Task: estimate the r²SCAN result for Na2CuF4 [P21/c, #14] (-1.2% (010) biaxial strain).
Answer: largest spin moment on one atom 0.760 μB

Task: estimate the HSE12 result for Cs2NiRhS4 [P2/c, #13] (uniaxial [010] strain of -3%).
Answer: net moment 0.12 μB/atom

Q: What does SOGGA give for BaYPdNiO5 [P4mm, #99] (under 5 GPa pressure)?
A: The density of states within about 0.2 eV of the Fermi level is 0.261 states/eV per atom.

Task: estimate the rVV10 result for C10H18Br2N4S2Sn [P-1].
Answer: volume 11.2 Å³/atom
Experiment gives it a volume of 11.75 Å³/atom (293 K, diffraction).